Computed values

tetragonal AgCuIn2Te4 (I-42m), biaxially strained by -2% in the (001) plane by PET-OMat-S (machine-learned potential) => volume 32.5 Å³ per atom
MgGdSc2Pt2 (C2/m) by DFT-PBEsol => volume 20.0 Å³ per atom
trigonal SrNi2As2 (P-3m1) by AM05 => volume 18.8 Å³ per atom
tetragonal GaAl6BN8 (P-4m2) by TM => volume 9.9 Å³ per atom
orthorhombic In3SbTe2 (Immm), at 0.5 gigapascals by DFT-r2SCAN => volume 29.1 Å³ per atom
BaAlGaB2O7 (R3), +1.2% uniaxial strain along [11-20] by DFT-PBEsol => volume 15.2 Å³ per atom
alpha-quartz GeO2, under uniaxial strain of +1.6% in the [1-100] direction by DFT-r2SCAN => volume 13.7 Å³ per atom; vs experiment: unstrained GeO2 (P3121): volume 13.54 Å³/atom (298 K, diffraction)
rhombohedral Ca2CuO2Cl (R-3m) by PET-OMAD-S+D3(BJ) (machine-learned potential) => volume 17.1 Å³ per atom
cubic CuS (F-43m) by rev-vdW-DF2 => volume 17.4 Å³ per atom; vs experiment: CuS (P63/mmc): volume 17.01 Å³/atom (diffraction)
Pd3PtSi8 (Pm-3m) by DFT-r2SCAN => volume 16.0 Å³ per atom
rhombohedral Cd2Hg2ZnS5 (R3m) by r²SCAN+D4 => volume 24.2 Å³ per atom
trigonal In7Sn2 (P-31m), biaxially strained by +1.6% in the (11-20) plane by DFT-PBEsol => volume 26.3 Å³ per atom
tetragonal RhZnAl4 (I4_1/amd) by SevenNet-0 (machine-learned potential) => volume 17.9 Å³ per atom
orthorhombic LuNbO4 (Pban) by DFT-PBEsol => volume 11.5 Å³ per atom
monoclinic Mo2SSe3 (C2/m) by rVV10 => volume 20.7 Å³ per atom
orthorhombic Sc3GaN4 (Pmmm) by PET-OMat-S (machine-learned potential) => volume 11.2 Å³ per atom
rhombohedral MgCdZn3S5 (R3m), under uniaxial strain of -1% in the [1-100] direction by DFT-r2SCAN => volume 21.2 Å³ per atom
trigonal Li2SrS2 (P-3m1) by DFT-PBEsol => volume 20.0 Å³ per atom
Rh (Fm-3m) by MS2 => volume 13.7 Å³ per atom; vs experiment: volume 13.75 Å³/atom (diffraction)
monoclinic Y2AgF8 (C2/m) by DFT-r2SCAN => volume 14.5 Å³ per atom
tetragonal PbSiGe6 (I-4) by DFT-PBEsol => volume 24.3 Å³ per atom
tetragonal LaLuScAu3 (I4/mmm) by HISS => volume 22.6 Å³ per atom
Mg2ZnCd3Se3Te3 (Cm) by DFT-r2SCAN => volume 30.1 Å³ per atom
Au2AsPS8 (C2) by DFT-r2SCAN => volume 23.9 Å³ per atom